[r2SCAN meta-GGA] Hf2TiInN (space group No. 123), Mo(Ti), 1 of 6 replaced: lattice constant a = 4.515 Å, lattice constant c = 4.076 Å, mean distance from the doped site to its 2 nearest neighbours = 2.161 Å, change in volume per atom = 0.008 %
[DFT (PBEsol)] Mg3AgCu2 (space group No. 123), (110) face, thickness t = 4.4 Å: work function = 3.7 eV
[HSE06 hybrid DFT] In4PAs3 (space group No. 31): energy of formation = -0.4 eV per atom
[mTASK] Mg5Y (space group R32), (10-10) surface, 8.0 Å film: work function = 2.9 eV
[DFT (PBEsol)] AcOBr (space group No. 129), Se(Br), 6.25% Se doping: net spin moment of the cell = 1 μB, largest spin moment on one atom = 0.567 μB
[HISS] Sr2PbO4-type Cd2SnO4, Ni(Sn), 1 of 4 replaced: calculated widest gap near the Fermi level = 2.960 eV, calculated gap between filled and empty levels = 2.960 eV
[MVS] Ir3Zn (space group No. 187), (11-20) face, thickness t = 4.1 Å: density of states within about 0.2 eV of the Fermi level = 0.731 states/eV per atom
[HSE06 hybrid DFT] LaTa2Ir2 (space group I4/mmm), Ni substituting for Ir, 10% Ni: density of states within about 0.4 eV of the Fermi level = 0.514 states/eV per atom
[MS-B86bl] Ti2Al (space group No. 62), (010) face, thickness t = 9.0 Å: work function = 4.2 eV
[r2SCAN meta-GGA] MoPt2Si3 (space group No. 26), Ag(Pt) (10-fold site), 1 of 8 replaced: density of states within about 0.4 eV of the Fermi level = 0.239 states/eV per atom
[MACE-MPA-0 (machine-learned potential)] Bi2O2Se (space group No. 15): energy of formation = -1.0 eV per atom [experiment: Bi2O2Se (I4/mmm): formation enthalpy = -438 kJ/mol (give or take 0.035, at 298 K, from decomposition pressures)]
[r²SCAN+rVV10] Sc2ZrNiAu2Al3 (space group No. 38), (010) face, thickness t = 18.7 Å: work function = 3.9 eV
[r2SCAN meta-GGA] Ag3Al4 (space group R3): density of states within about 0.4 eV of the Fermi level = 0.314 states/eV per atom
[r2SCAN meta-GGA] Sc3AuGa2 (space group No. 123): calculated band gap = 0.0 eV
[MACE-MPA-0 (machine-learned potential)] HfTi3Ru2 (space group Amm2): bulk modulus = 169 GPa
[HSE06 hybrid DFT] ZrTiSb2 (space group No. 4), neutral Ti(i), supercell of 32 atoms: density of states within about 0.4 eV of the Fermi level = 0.445 states/eV per atom